(110)-oriented Nb4Mo surface in I4/m, 20.6 Å thick | r2SCAN | ⟨d_NN⟩: 2.749 Å | height difference between the highest and lowest nuclei in the film: 19.23 Å | min. internuclear distance: 2.583 Å
Mg2Hg2ZnS5 in Cm, I_{S} center (next to 2 Hg, 1 Mg and 1 Zn), 1 in every 15 substituted | LDA | computed maximum gap around the Fermi energy: 0.950 eV | computed HOMO-LUMO gap: 0.000 eV
Ti5Ta3C4 in Cm | MS1 | D(E) averaged from about 0.4 eV below to about 0.4 eV above E_F: 0.588 states/eV per atom
zinc-blende AlAs in F-43m, Fe_{Al} center, 1 in every 27 substituted | HSE06 | computed maximum gap around the Fermi energy: 1.811 eV | computed HOMO-LUMO gap: 1.811 eV | total magnetization of the cell: 5 μ_B | largest local spin magnetic moment μ_spin: 3.649 μ_B; vs measured: undoped AlAs (F-43m): band gap 2.16 eV